SrNbWO6 (P212121); r²SCAN; formation energy from the elements -2.84 eV/atom
monoclinic Rb₁₂GaGe₄NbS₁₈ (#8); r²SCAN+rVV10; formation energy from the elements -1.18 eV/atom
orthorhombic Mn₂Ni₂H (#64); r²SCAN; formation energy from the elements -0.20 eV/atom
Ta2Se5 (P21/m); r²SCAN+rVV10; formation energy from the elements -0.83 eV/atom
rhombohedral S₆O₁₈ (#148); r²SCAN+D4; formation energy from the elements -1.13 eV/atom [experiment: SO3 (β, P21/c): formation enthalpy = -105.92 kcal/mol (298 K)]
rhombohedral MgZnBeS₃ (#160); r²SCAN+rVV10; formation energy from the elements -1.20 eV/atom
Mg2TaO4 (Imm2); r²SCAN; formation energy from the elements -2.91 eV/atom
WMnB (Pnma); r²SCAN; formation energy from the elements -0.35 eV/atom
monoclinic MgTa₂O₅ (#12); r²SCAN; formation energy from the elements -2.77 eV/atom
cubic Cs₆WAs₄ (#215); r²SCAN; formation energy from the elements -0.35 eV/atom
monoclinic La₃Au₅Si₂ (#6); r²SCAN; formation energy from the elements -0.85 eV/atom
In2Si (C2/m); r²SCAN; formation energy from the elements 0.02 eV/atom
orthorhombic Ga₂MoO₆ (#60); r²SCAN; formation energy from the elements -2.02 eV/atom
rhombohedral TiRu₃O₆ (#146); r²SCAN+U; formation energy from the elements -1.59 eV/atom
orthorhombic TiW₂O₆ (#60); r²SCAN+U; formation energy from the elements -2.39 eV/atom
W3SiN5 (P-31m); r²SCAN; formation energy from the elements -0.63 eV/atom
orthorhombic Fe₂SBr₂ (#22); r²SCAN+rVV10; formation energy from the elements -0.57 eV/atom
orthorhombic LiCu₂O₂ (#62); r²SCAN+U; formation energy from the elements -1.17 eV/atom [experiment: formation enthalpy = -555.8 kJ/mol, or -1.152 eV/atom (powder, 298 K, HCl solution calorimetry at room temperature)]
tetragonal NaGaAl₂As₂Se₂ (#115); r²SCAN; formation energy from the elements -0.85 eV/atom
orthorhombic Bi₂MnSnS₆ (#58); r²SCAN+rVV10; formation energy from the elements -0.54 eV/atom
orthorhombic NbVS₄ (#51); r²SCAN+rVV10; formation energy from the elements -1.13 eV/atom
rhombohedral AlMo(BO₃)₂ (#148); r²SCAN+U; formation energy from the elements -2.72 eV/atom
cubic VRuAs (#216); r²SCAN; formation energy from the elements -0.46 eV/atom
Sb2SiS5 (P-1); r²SCAN+rVV10; formation energy from the elements -0.45 eV/atom
LiRhS2 (Fd-3m); r²SCANh; formation energy from the elements -0.99 eV/atom
Nb3In6Si (P-421m); r²SCAN; formation energy from the elements -0.13 eV/atom
AlZrF7 (C2/m), no spin; r²SCAN+U+rVV10; formation energy from the elements -3.95 eV/atom
InWO3 (Pm-3m); r²SCAN; formation energy from the elements -1.67 eV/atom
Rh2RuTe6 (Cm); r²SCAN+rVV10; formation energy from the elements -0.40 eV/atom
Fe5CoP3 (Amm2); r²SCAN; formation energy from the elements -0.35 eV/atom
rhombohedral Mn₂Fe₅Be₆ (#166); GGA-PBEsol; formation energy from the elements -0.13 eV/atom
Sc8Fe3Ru4 (Pm-3m); GGA-PBEsol; formation energy from the elements -0.28 eV/atom